DFT results

r²SCAN0, of the electrons alone, at long wavelengths gives Rb<sub>2</sub>HfO<sub>3</sub> (No. 62) a n<sub>max</sub> − n<sub>min</sub> of 0.008 and an index of refraction (n) of 1.572.
HSE06+D3, of the electrons alone, at long wavelengths gives Te2Se (R3m) a n<sub>max</sub> − n<sub>min</sub> of 1.377 and an index of refraction (n) of 4.968.
r²SCAN, of the electrons alone, at long wavelengths predicts that InGeSiP (No. 25) has a n<sub>max</sub> − n<sub>min</sub> of 0.092 and an index of refraction (n) of 3.440.
B3LYP, of the electrons alone, at long wavelengths predicts that Li<sub>5</sub>Al<sub>3</sub>B<sub>2</sub>Te<sub>10</sub> (No. 122) has a n<sub>max</sub> − n<sub>min</sub> of 0.071 and an index of refraction (n) of 2.420.
r²SCAN, of the electrons alone, at long wavelengths gives hexagonal YAlO3 (P63/mmc) a n<sub>max</sub> − n<sub>min</sub> of 0.048 and an index of refraction (n) of 1.883. As measured, YAlO3 (Pnma) has a size of the birefringence of 0.017 (single crystal, at 589 nm) and a refractive index of 1.95 (single crystal, at 370 nm, Ce-activated).
r²SCAN, of the electrons alone, at long wavelengths predicts that Ca<sub>2</sub>ScTaO<sub>6</sub> (No. 2) has a n<sub>max</sub> − n<sub>min</sub> of 0.030 and an index of refraction (n) of 2.086.
r²SCAN, of the electrons alone, at long wavelengths gives TlPb2InSe4 (C2/m) a n<sub>max</sub> − n<sub>min</sub> of 0.312 and an index of refraction (n) of 3.410.
r²SCAN, of the electrons alone, at long wavelengths gives Li2MgHfNb2W3O18 (P3) a n<sub>max</sub> − n<sub>min</sub> of 0.053 and an index of refraction (n) of 2.212.
r²SCAN, of the electrons alone, at long wavelengths gives Ba<sub>7</sub>HfTi<sub>6</sub>O<sub>21</sub> (No. 146) a n<sub>max</sub> − n<sub>min</sub> of 0.076 and an index of refraction (n) of 2.273.
HSE06, of the electrons alone, at long wavelengths gives Pb<sub>4</sub>Zr<sub>3</sub>GeO<sub>12</sub> (No. 160) a n<sub>max</sub> − n<sub>min</sub> of 0.022 and an index of refraction (n) of 2.293.
r²SCAN, of the electrons alone, at long wavelengths gives HBO2 (P1) a n<sub>max</sub> − n<sub>min</sub> of 0.077 and an index of refraction (n) of 1.648. Measurements on HBO2 (P-43n) find a refractive index of 1.618 (at 589 nm).
r²SCAN, of the electrons alone, at long wavelengths predicts that BeAl<sub>2</sub>GeN<sub>4</sub> (No. 82) has a n<sub>max</sub> − n<sub>min</sub> of 0.002 and an index of refraction (n) of 2.135.
r²SCAN, of the electrons alone, at long wavelengths predicts that LiGaTi<sub>2</sub>O<sub>6</sub> (No. 146) has a n<sub>max</sub> − n<sub>min</sub> of 0.111 and an index of refraction (n) of 2.266.
r²SCANh, of the electrons alone, at long wavelengths predicts that mercury titanate (No. 148) has a n<sub>max</sub> − n<sub>min</sub> of 0.054 and an index of refraction (n) of 2.418.
r²SCANh, of the electrons alone, at long wavelengths gives trirutile zinc tantalate a n<sub>max</sub> − n<sub>min</sub> of 0.080 and an index of refraction (n) of 2.189.
r²SCAN, of the electrons alone, at long wavelengths predicts that BaCdGeS<sub>4</sub> (No. 40) has a n<sub>max</sub> − n<sub>min</sub> of 0.197 and an index of refraction (n) of 2.195.
HSE06, on the structure from r²SCAN+U, of the electrons alone, at long wavelengths predicts that FeTi<sub>6</sub>SbO<sub>16</sub> (No. 3) has a n<sub>max</sub> − n<sub>min</sub> of 0.114 and an index of refraction (n) of 2.366.
r²SCAN, of the electrons alone, at long wavelengths predicts that ordered Ge<sub>0.5</sub>Si<sub>0.5</sub>O<sub>2</sub> (No. 82) has a n<sub>max</sub> − n<sub>min</sub> of 0.009 and an index of refraction (n) of 1.541.
r²SCAN, of the electrons alone, at long wavelengths gives CaSn<sub>3</sub>Te<sub>4</sub> (No. 160) a n<sub>max</sub> − n<sub>min</sub> of 0.090 and an index of refraction (n) of 5.669.
r²SCAN, of the electrons alone, at long wavelengths gives SrSiTeO<sub>6</sub> (No. 149) a n<sub>max</sub> − n<sub>min</sub> of 0.135 and an index of refraction (n) of 1.767.
r²SCANh, of the electrons alone, at long wavelengths gives Cs<sub>2</sub>MgCdAu<sub>2</sub>Te<sub>4</sub> (No. 21) a n<sub>max</sub> − n<sub>min</sub> of 0.262 and an index of refraction (n) of 2.272.
r²SCAN+U, of the electrons alone, at long wavelengths predicts that beta′-MoO3 (P21/c) has a n<sub>max</sub> − n<sub>min</sub> of 0.468 and an index of refraction (n) of 2.330. In the lab, MoO3 (Pnma) shows a refractive index of 2.3.
PBE0, of the electrons alone, at long wavelengths predicts that Sr<sub>2</sub>ZrGeO<sub>6</sub> (No. 225) has a n<sub>max</sub> − n<sub>min</sub> of 0.000 and an index of refraction (n) of 1.973.
r²SCAN, of the electrons alone, at long wavelengths predicts that stibioclaudetite (SbAsO<sub>3</sub>) has a n<sub>max</sub> − n<sub>min</sub> of 0.134 and an index of refraction (n) of 2.054.
HSE06, of the electrons alone, at long wavelengths predicts that CaSn(CO3)2 (R-3) has a n<sub>max</sub> − n<sub>min</sub> of 0.237 and an index of refraction (n) of 1.789.
r²SCAN, of the electrons alone, at long wavelengths gives Ba12Hf6Zr5TiO36 (P4/mmm) a n<sub>max</sub> − n<sub>min</sub> of 0.000 and an index of refraction (n) of 2.124.
r²SCANh, of the electrons alone, at long wavelengths predicts that Zn<sub>3</sub>TeS<sub>2</sub> (No. 9) has a n<sub>max</sub> − n<sub>min</sub> of 0.014 and an index of refraction (n) of 2.451.
HSE06, on the structure from r²SCAN, of the electrons alone, at long wavelengths gives NdGd3Ge4O14 (R-3m) a n<sub>max</sub> − n<sub>min</sub> of 0.004 and an index of refraction (n) of 2.020.
r²SCAN, of the electrons alone, at long wavelengths predicts that pyrochlore La2Ti2O7 (Fd-3m) has a n<sub>max</sub> − n<sub>min</sub> of 0.000 and an index of refraction (n) of 2.364.
r²SCANh, of the electrons alone, at long wavelengths predicts that LN-type zinc metatitanate has a n<sub>max</sub> − n<sub>min</sub> of 0.135 and an index of refraction (n) of 2.265.
r²SCANh, of the electrons alone, at long wavelengths gives Sr<sub>2</sub>Ga<sub>2</sub>O<sub>5</sub> (No. 61) a n<sub>max</sub> − n<sub>min</sub> of 0.010 and an index of refraction (n) of 1.797.
r²SCAN, of the electrons alone, at long wavelengths gives Pb<sub>7</sub>Sb<sub>2</sub>F<sub>20</sub> (No. 2) a n<sub>max</sub> − n<sub>min</sub> of 0.042 and an index of refraction (n) of 1.768.